Computed values

* CoMnSb in I-4m2: GGA-PBEsol (remark: not the ground state) V/N 15.9 A^3/atom
* Mn₂O₈P₂Sr in P-3: r²SCAN maximum atom-resolved spin moment 4.530 μ_B
* ordered NaGaS₀.₂₅Se₁.₇₅ in P3m1: vdW-DF-cx (remark: doubtful: it includes the strain energy of another functional's geometry) E_f -0.15 eV per atom
* ordered Sc₀.₅Ga₀.₅N in P4/mmm: GGA-PBEsol isotropic shear modulus μ (Hill approximation) 142.7 GPa, isotropic Young's modulus in the Voigt–Reuss–Hill (VRH) scheme 348.8 GPa, c11 432.1 GPa, c12 70.57 GPa, c13 133.3 GPa, c33 343.4 GPa
* X1-Lu₂O₅Si, -0.75% (001) biaxial strain: PET-OMat-S (machine-learned potential) V/N 12.2 A^3/atom; vs experiment: unstrained Lu2O5Si (P21/c): volume = 12.04 Å³/atom (diffraction)
* CSi₃ in P-4m2: GFN1-xTB (tight binding) V/N 16.0 A^3/atom
* bcc Ta, +2% (001) biaxial strain, out-of-plane dimension fixed: GGA-PBE calculated bandgap energy 0.00 eV; vs experiment: unstrained Ta (Im-3m): band gap = 0 eV (a metal, no gap)
* ordered Na₀.₈Li₀.₂Br in I4/mmm, -1% strain applied along the [001] axis: GGA-PBE unit-cell edge length a 4.228 Å, lattice constant c 29.27 Å, ρ_calc 3.163 g/cm^3, nearest-neighbor distance averaged over all atoms 2.881 Å, shortest center-to-vertex distance in the Li coordination polyhedron 2.770 Å, maximum distance from Li to its first-shell neighbors 2.990 Å
* Bi₂Mg₂Sr in P-3m1: PBEsol+D3(BJ) CBM effective mass 0.03 m_0
* CoGe₃Pd₃Si in Pm: GGA-PBEsol V/N 14.7 A^3/atom
* Bi₂SeTe₂ in R3m: LDA calculated smallest direct gap 0.468 eV; vs experiment: Bi2SeTe2 (kawazulite, rhombohedral tetradymite-type, R-3m): band gap = 0.3 eV (single crystal, 295 K, infrared reflectance with Kramers-Kronig analysis)
* TiTaGeSi3 in C2: GGA-PBEsol unit-cell edge length a 4.818 Å, b-axis length 8.323 Å, lattice constant c 4.947 Å, ρ_calc 7.389 g/cm^3, nearest-neighbor distance averaged over all atoms 2.555 Å, lattice angle β of the conventional cell 119.1 °